Simulation summary

Crystal & Space group & Case & Functional & Remark & Average volume per atom [Å³/atom] & measured \\
\hline
La2Au6Si & P-3m1 & - & r²SCAN+rVV10+SOC & - & 20.7 & - \\
LuInCl6 & #15 & - & vdW-DF-cx & - & 26.5 & - \\
Fe4Pt5Ni & #123 & under 1.5 GPa & PBEsol & - & 13.2 & - \\
fcc iridium & - & (110)-plane biaxial strain: +3% & PBEsol & - & 14.7 & unstrained Ir (Fm-3m): volume 14.15 Å³/atom (diffraction) \\
Ba2In & #189 & - & HSE06 & - & 46.9 & - \\
Al2PAs & #115 & - & GFN1-xTB (tight binding) & - & 21.4 & - \\
CoNi2Sb8 & #2 & - & PBEsol & - & 21.7 & - \\
Ni2AgSn & #40 & under 4 GPa & HSE06 & - & 14.2 & - \\
hcp cadmium & - & under 3 GPa & r2SCAN & doubtful: the k-mesh, or the interpolation on it, may be too coarse & 20.5 & Cd (P63/mmc) at ambient pressure: volume 21.59 Å³/atom (diffraction) \\
Cs2SiH6 & Fm-3m & +1% uniaxial strain along [001] & MS2 & - & 17.0 & - \\
UCuAs2 & #129 & (001)-plane biaxial strain: +1% & MACE-MPA-0 (machine-learned potential) & - & 18.9 & - \\
CoPS & Pca21 & - & r2SCAN & - & 13.1 & - \\
BaAg2IrF8 & P2/m & +4.5% biaxial strain in the (100) plane & SevenNet-0 (machine-learned potential) & - & 17.5 & - \\
vanadium diselenide & #186 & - & vdW-DF2 & - & 23.2 & - \\
InGaAsSb & #123 & under 1.5 GPa & CHGNet 0.3.0 (machine-learned potential) & - & 23.8 & - \\
C4H9N5 & #15 & - & rVV10 & - & 8.5 & volume 8.69 Å³/atom (150 K, diffraction) \\
C18H12F4 & #2 & ε_[010] = -2%, uniaxial & HSE06+D3 & - & 10.1 & unstrained C18H12F4 (P-1): volume 10.41 Å³/atom (183 K, diffraction) \\
Fe2Pt3Ni2 & #8 & - & PBEsol & - & 12.9 & - \\
HP1-SiS2 & P21/c & - & HSE06+D3 & - & 24.0 & SiS2 (I-42d): volume 21.34 Å³/atom (diffraction) \\
CoAu2NiIn & #156 & - & MACE-MPA-0 (machine-learned potential) & - & 17.8 & - \\
Ti3InN & #221 & (111)-plane biaxial strain: +2.4% & PBEsol & - & 14.6 & - \\
InSbSTe2 & Imm2 & - & SevenNet-l3i5 (machine-learned potential) & - & 29.0 & - \\
BaBiF6 & C2/m & - & r²SCAN+D3(BJ) & - & 16.1 & - \\
La2PbI2 & #166 & (001)-plane biaxial strain: +0.5% & rev-vdW-DF2 & - & 40.3 & - \\
beta-beryllium oxide & - & - & Tersoff (force field) & - & 7.9 & volume 6.97 Å³/atom (diffraction) \\
Pt2Ni3TiAl6 & #38 & ε_[100] = +1.5%, uniaxial & r2SCAN & - & 13.5 & - \\
U3ReO12 & #229 & - & r2SCAN & - & 16.8 & - \\
MnHg3Se4 & P-43m & +0.5% biaxial strain in the (111) plane & PBEsol & - & 27.7 & - \\
full-Heusler Co2FeAl & - & - & AM05 & - & 11.1 & - \\
BaCa3S4 & #65 & ordered variant in P2/m & HSE06 & - & 25.6 & - \\
TaNbB3 & #38 & ε_[010] = +1%, uniaxial & PBEsol & - & 9.9 & - \\
strontium peroxide & #62 & - & PBEsol & - & 17.0 & SrO2 (I4/mmm): volume 13.76 Å³/atom (diffraction) \\